GaSn2Bi [I-42d]
functional: r2SCAN+rVV10
volume: 33.3 Å³ per atom

MgNiP [F-43m]
functional: r2SCAN meta-GGA
volume: 14.3 Å³ per atom

MoO(SO4) [P4/n]
functional: r2SCAN+D4
volume: 11.2 Å³ per atom

wolframite-type zinc tungsten oxide
functional: r2SCAN meta-GGA
volume: 10.9 Å³ per atom
measured: volume = 11.03 Å³/atom (diffraction)

V₃BN [Cmcm, no. 63]
functional: r2SCAN meta-GGA
volume: 9.9 Å³ per atom

Fe₆GeTe₄Se₄ [C222, no. 21]
functional: r2SCAN meta-GGA
volume: 25.8 Å³ per atom

zirconium niobium carbide (Zr₂NbC₃) [P6₃/mmc, no. 194]
functional: DFT (PBEsol)
volume: 12.1 Å³ per atom

Ti₆SiN₄ [Cmcm, no. 63]
functional: r2SCAN meta-GGA
volume: 11.1 Å³ per atom

barium copper oxide (Ba₂Cu₃O₅) [Cmmm, no. 65]
functional: r2SCAN+U
volume: 15.0 Å³ per atom

tantalum selenide (Ta₅Se₈) [C2/m, no. 12]
functional: r2SCAN+rVV10
volume: 20.9 Å³ per atom

tin tungsten oxide (Sn₃WO₆) [P2₁/m, no. 11]
functional: HSE06 hybrid DFT
volume: 18.2 Å³ per atom

magnesium gallium oxide (MgGa₂O₄) [Pnma, no. 62]
functional: r2SCAN meta-GGA
volume: 9.4 Å³ per atom

Mg2Si5O12 [Pmma]
functional: r2SCAN meta-GGA
volume: 14.6 Å³ per atom

ZnGe₄P₂ [I4₁/amd, no. 141]
functional: r2SCAN+rVV10
volume: 21.0 Å³ per atom

LiSiC2 [I-4m2]
functional: r2SCAN meta-GGA
volume: 15.3 Å³ per atom

zirconium tantalum carbide (Zr₃Ta₃C) [Fd3̄m, no. 227]
functional: r2SCAN meta-GGA
volume: 18.3 Å³ per atom

Fe₄Co₂TeSe₅ [Pm, no. 6]
functional: r2SCAN meta-GGA
volume: 22.7 Å³ per atom

ordered Hg₀.₇₅Cd₀.₂₅Te [P4̄3m, no. 215]
functional: r2SCAN+rVV10
volume: 34.7 Å³ per atom

Ti4ReOs3 [Im-3m]
functional: r2SCAN meta-GGA
volume: 14.7 Å³ per atom

platinum aluminum vanadium telluride (PtAl₂V₂Te₇) [R3m, no. 160]
functional: r2SCAN+D4
volume: 27.9 Å³ per atom

Cd6Si5Sb12 [I-43m]
functional: r2SCAN meta-GGA
volume: 33.8 Å³ per atom

nickel(II) dichromate (NiCr₂O₇) [I4₁/a, no. 88]
functional: r2SCAN+U
volume: 17.7 Å³ per atom

MgAu4Zn3 [R-3m]
functional: r2SCAN meta-GGA
volume: 16.0 Å³ per atom

Mo₂WNbTa₂N₄ [Amm2, no. 38]
functional: DFT (PBEsol)
volume: 11.4 Å³ per atom

Cr12O17 [C2]
functional: r2SCAN+U
volume: 10.0 Å³ per atom

Ta₁₀Sb₅As₂Te [Pm, no. 6]
functional: rev-vdW-DF2
volume: 20.2 Å³ per atom

MoO₂H [Pmn2₁, no. 31]
functional: r2SCAN+U
volume: 9.5 Å³ per atom

Al₄Cr₂SiB₂ [Cmmm, no. 65]
functional: r2SCAN meta-GGA
volume: 12.3 Å³ per atom

CoIrAl₆ intermetallic [P6̄m2, no. 187]
functional: r2SCAN meta-GGA
volume: 14.6 Å³ per atom

MnPt3O8 [P2/m]
functional: HSE06 hybrid DFT
volume: 10.2 Å³ per atom

Fe6GaSi [R-3m]
functional: r2SCAN meta-GGA
volume: 11.6 Å³ per atom

silicon(IV) oxide (SiO₂) [P4̄, no. 81]
functional: DFT (PBEsol)
volume: 19.6 Å³ per atom
measured: SiO2 (P3221): volume = 12.54 Å³/atom (diffraction)